Crystal & Symmetry & Case & experiment & Theory & Remark & Result \\
\hline
Ti4CN3 & R-3m & (11-20) surface, 7.5 Å film & - & DFT (PBEsol) & - & surface energy γ 3.22 J m-2 \\
B$_{2}$NP & R3m & neutral P vacancy, 28-atom host supercell, chemical potentials taken from the elemental phases & - & DFT-LDA & - & formation energy 2.42 eV \\
In & - & (001) film, about 7 Å thick, with Sn for the outermost In & - & DFT (PBE) & - & theoretical bandgap 0.00 eV \\
B2 AgSc & - & (110) facet, d$_{slab}$ = 4.9 Å & - & DFT (PBE) & - & WF 3.58 eV \\
Pb2SSe & R-3m & (11-20) surface, 4.2 Å film & - & r2SCAN meta-GGA & - & VBM depth below vacuum 4.98 eV \\
cesium platinum carbide (Cs$_{2}$PtC$_{2}$) & P$\bar{3}$m1 & - & a = 5.63, c = 5.229 Å (diffraction) & r2SCAN meta-GGA & - & cell length a 5.689 angstrom; c-axis lattice parameter 5.230 angstrom \\
MgSn4GeO6 & Pmm2 & - & - & HSEsol & - & theoretical bandgap 0.59 eV \\
zirconium titanium molybdenum silicide (ZrTi$_{3}$Mo$_{4}$Si$_{8}$) & C2 & neutral Zr on the Ti site (site 1 of 2), 32-atom host supercell, chemical potentials taken from the elemental phases & - & DFT (PBEsol) & - & formation energy 0.16 eV \\
In2GaP3 & P3m1 & (11-20) surface, 4.1 Å film & - & HSE06@PBE & - & theoretical bandgap 2.48 eV \\
Ge$_{2}$SbAlTe$_{5}$ & P3m1 & Sn-on-Al substitution, 1 in every 4 substituted & - & MACE-MPA-0 (machine-learned potential) & doubtful: it includes the strain energy of another functional's geometry & ΔE$_{sub}$ 0.34 eV \\
barium sulfide (BaS) & P6$_{3}$/mmc & (11$\bar{2}$0) facet, d$_{slab}$ = 8.7 Å & BaS (cubic, Fm-3m): ionisation energy = 4.9 eV (298 K, photoelectric threshold) & WC & - & VBM depth below vacuum 3.77 eV \\
Ga3As2Sb & Imm2 & (100) surface, 6.2 Å film & - & HSE06@PBE & - & theoretical bandgap 0.66 eV \\
Pb & - & film with its surfaces parallel to the (001) planes, ≈7 Å thick, Pb → Bi substitution at the outermost Pb sites & - & BLYP & - & density of states within about 0.2 eV of the Fermi energy 0.717 states/eV per atom \\
thortveitite-type V$_{2}$Cd$_{2}$O$_{7}$ & - & - & - & r2SCAN meta-GGA & - & enthalpy of formation -2.17 eV per atom \\
MgSiO$_{3}$ ilmenite & - & (10$\bar{1}$1) facet, d$_{slab}$ = 15.6 Å & - & PBE+D3(BJ) & doubtful: it includes the strain energy of another functional's geometry & surface energy γ 2.09 J m-2 \\
tantalum niobium nitride (TaNb$_{2}$N$_{3}$) & Amm2 & - & - & rev-vdW-DF2 & doubtful: it includes the strain energy of another functional's geometry & enthalpy of formation -1.44 eV per atom \\
In$_{2}$BAs$_{3}$ & P3m1 & (11$\bar{2}$0) facet, d$_{slab}$ = 4.0 Å & - & DFT (PBEsol) & - & conduction band minimum below the vacuum level 3.87 eV \\
MgMnO2 & C2/m & Fe substituting for Mn, 1 in 8 & - & HSE06 hybrid DFT & - & theoretical largest energy gap near the Fermi level 3.311 eV; theoretical E$_{gap}$ (HOMO-LUMO) 3.311 eV; net spin magnetisation per cell 1 μB; highest spin moment of any atom 4.533 μB \\
Ir-Cu compound IrCu & P4/mmm & (110) facet, d$_{slab}$ = 15.0 Å & - & DFT (PBE) & - & density of states within about 0.2 eV of the Fermi energy 1.602 states/eV per atom \\
Al$_{3}$In$_{3}$Sb$_{2}$P$_{2}$As$_{2}$ & Cm & - & - & MACE-MPA-0+D3(BJ) (machine-learned potential) & - & enthalpy of formation -0.23 eV per atom \\
ScSnSbTe$_{4}$ & - & neutral Te vacancy (next to 3 Sb) in a sheet, 28-atom simulation cell & - & DFT (PBE) & doubtful & WF 4.15 eV \\
KSbSe$_{2}$ & P2/c & (001) facet, d$_{slab}$ = 6.3 Å & - & DFT (PBEsol) & - & VBM depth below vacuum 4.97 eV \\
magnesium cadmium sulfide (Mg$_{3}$CdS$_{4}$) & Pm$\bar{3}$m & neutral S self-interstitial, 32-atom host supercell, chemical potentials taken from the elemental phases & - & DFT (PBE) & doubtful & formation energy 1.76 eV \\
orthorhombic GeS & Pnma & sheet, 3 layers & GeS (orthorhombic (GeS-type, Pnma)): ionisation energy = 5.7 eV (photoemission) & rev-vdW-DF2 & - & VBM depth below vacuum 5.11 eV \\
WMo$_{2}$Ta$_{2}$HfC$_{6}$ & Pm & - & - & DFT-LDA & - & density of states within about 0.4 eV of the Fermi energy 0.393 states/eV per atom \\
rock-salt CdS & Fm-3m & Mn substituting for Cd, 1 in 16 & - & DFT-LDA & doubtful: the moment doesn't fit the electron count, so bands are partly filled on this k-mesh & net spin magnetisation per cell 4.778 μB; highest spin moment of any atom 4.001 μB \\
niobium tungsten sulfide (NbWS$_{4}$) & - & neutral S vacancy (next to 2 Nb and 1 W) in a sheet, 36-atom simulation cell & - & GFN1-xTB (tight binding) & - & density of states within about 0.4 eV of the Fermi energy 0.507 states/eV per atom \\
gallium aluminum oxide (GaAlO$_{3}$) & R3c & (11$\bar{2}$0) facet, d$_{slab}$ = 7.3 Å & - & PBE+D3(BJ) & - & VBM depth below vacuum 7.03 eV \\
SnSiO$_{4}$ & P2$_{1}$ & N-on-O substitution (site 1 of 4), 1 in every 16 substituted & - & r2SCAN meta-GGA & doubtful: it includes the strain energy of another functional's geometry & ΔE$_{sub}$ 4.78 eV \\
WMoSi4 & C2/m & (110) surface, 11.8 Å film & - & DFT (PBEsol) & - & WF 5.05 eV \\
cobalt selenide (Co$_{3}$Se$_{4}$) & C2/m & (001) facet, d$_{slab}$ = 10.6 Å & - & DFT (PBEsol) & - & surface energy γ 1.28 J m-2 \\
TiTaAl2 & Pmmm & (110) surface, 4.6 Å film & - & DFT (PBE) & - & WF 4.68 eV \\